Calculated properties

Calculations on BiO<sub>4</sub>P [#63] with AM05 yield a one-third of the trace of the high-frequency dielectric tensor of 4.200 and a static refractive index n(0) averaged over directions of 2.049.
With r²SCAN, we obtain for ordered ZnSe<sub>0.5</sub>Te<sub>0.5</sub> [#115] (+1.5% axial strain in the [001] direction) a strain energy of 1.132 meV per atom and an axial stress under uniaxial loading (tensile positive) of 0.689 GPa.
With HSE06, we obtain for CuNiGe3O8 [Cm] (remark: without LO-TO splitting) a highest optical phonon frequency at Γ of 763 cm^-1.
Calculations on In<sub>2</sub>TaTi<sub>3</sub> [#123] with HSE06 yield a mean atomic volume of 18.5 Å3/atom.
Calculations on NaAg₂AlCl₆ [R3] with PBEsol yield a min. optical phonon freq. at Γ (imag. as negative) of 36.59 cm^-1, a one-third of the trace of the high-frequency dielectric tensor of 3.614, a static refractive index n(0) averaged over directions of 1.901 and a double refraction (n<sub>e</sub> − n<sub>o</sub>) of -0.055.
Calculations on ordered Sc<sub>0.75</sub>Al<sub>0.25</sub>N [#12] ((001) in-plane biaxial strain of +0.75%) with r²SCAN yield a longest center-to-vertex distance in the N coordination polyhedron of 2.275 Å and an ε<sub>⊥</sub> (normal to the (001) plane) of -0.455 %.
With MACE-MPA-0+D3(BJ) (machine-learned potential), we obtain for In2Al5P3As4 [R3m] (-4.5% uniaxial strain along [0001]) a strain energy of 18.13 meV per atom and an axial stress under uniaxial loading (tensile positive) of -5.439 GPa.
With r²SCAN, we obtain for monoclinic wolframite NbO<sub>4</sub>Sc a theoretical lowest direct band-gap energy E<sub>dir</sub> of 4.026 eV. As measured, it has a band gap of 4.8 eV (monoclinic wolframite-type, powder, UV-vis diffuse reflectance).
With HSE06, we obtain for In<sub>7</sub>Sn<sub>2</sub> [#162] ((11-20) in-plane biaxial strain of +0.8%) a mean atomic volume of 27.1 Å3/atom.
Calculations on Au<sub>2</sub>CuMo [#99] with PBEsol+SOC yield a mean density of states in a window of roughly ±0.2 eV centred on E<sub>F</sub> of 0.572 states/eV per atom.
With HSE06+BSE, we obtain for YSH [P-6m2] (-0.8% biaxial strain in the (11-20) plane) a refractive index at 589 nm including excitonic effects of 3.017.
With r²SCAN, we obtain for Ba<sub>2</sub>Ca<sub>2</sub>GeSe<sub>8</sub>Si [#6] (same cell size and shape as Ba<sub>2</sub>Ca<sub>2</sub>SiGeS<sub>8</sub>) (remark: without LO-TO splitting) a highest optical phonon frequency at Γ of 467 cm^-1.